Simulation summary

yttrium niobate (YNbO4) [P2/c], +2.4% uniaxial strain along [100] by SOGGA (remark: without LO-TO splitting) => highest optical phonon frequency at Γ 787 1/cm; vs experiment: unstrained YNbO4 (M fergusonite (monoclinic), C2/c): highest zone-centre phonon 815 cm⁻¹ (powder, Raman-active modes only, Raman spectroscopy)
cubic manganese hexafluorozirconate [Fm-3m], +0.5% biaxial strain in the (001) plane by DFT (PBEsol) (remark: without LO-TO splitting) => highest optical phonon frequency at Γ 622 1/cm
PtPd2 [P-3m1], +3% biaxial strain in the (0001) plane, other dimensions held by EAM (force field) (remark: without LO-TO splitting) => highest optical phonon frequency at Γ 167 1/cm
ZrHf2S2Se4 [P3m1] by HSE06+D3(BJ) (remark: without LO-TO splitting) => highest optical phonon frequency at Γ 341 1/cm
KNbO3 [P4mm], -1.5% uniaxial strain along [001] by optB88-vdW (remark: without LO-TO splitting) => highest optical phonon frequency at Γ 562 1/cm; vs experiment: unstrained KNbO3 (orthorhombic perovskite, Amm2): highest zone-centre phonon 602 cm⁻¹ (ceramic, 300 K, Raman scattering)
ordered ZrCuSiAs0.5P0.5 [P4mm] by hybrid DFT (HSE06) (remark: without LO-TO splitting) => highest optical phonon frequency at Γ 338 1/cm
PdCuBiO [P4/nmm] by DFT (PBEsol) (remark: without LO-TO splitting) => highest optical phonon frequency at Γ 531 1/cm
Mg2Pt4Ag2B [I4/mmm] by PET-OMAD-S (machine-learned potential) (remark: without LO-TO splitting) => highest optical phonon frequency at Γ 671 1/cm
Pd2PtSn [P4/mmm], -4.5% biaxial strain in the (001) plane by vdW-DF2 (remark: without LO-TO splitting) => highest optical phonon frequency at Γ 184 1/cm
ZrVSe2Te2 [P2/m], on the lattice of ZrHfSe2Te2 by rVV10 (remark: without LO-TO splitting) => highest optical phonon frequency at Γ 216 1/cm
LaH2I [R-3m] by PET-MAD-S 1.6+D3(BJ) (machine-learned potential) (remark: without LO-TO splitting) => highest optical phonon frequency at Γ 1023 1/cm
β-silver cadmium iodide [I-42m], +2.4% biaxial strain in the (100) plane by r2SCAN+D4 (remark: without LO-TO splitting) => highest optical phonon frequency at Γ 142 1/cm
epsilon-NiIn by hybrid DFT (HSE06) (remark: without LO-TO splitting) => highest optical phonon frequency at Γ 241 1/cm
MgBeSn2P2As2 [P1] by DFT (r2SCAN) (remark: without LO-TO splitting) => highest optical phonon frequency at Γ 520 1/cm
V2Al [Cmcm] by HISS (remark: without LO-TO splitting) => highest optical phonon frequency at Γ 396 1/cm
YScIn2N4 [C2/m], -1.2% biaxial strain in the (001) plane by DFT (r2SCAN) (remark: without LO-TO splitting) => highest optical phonon frequency at Γ 603 1/cm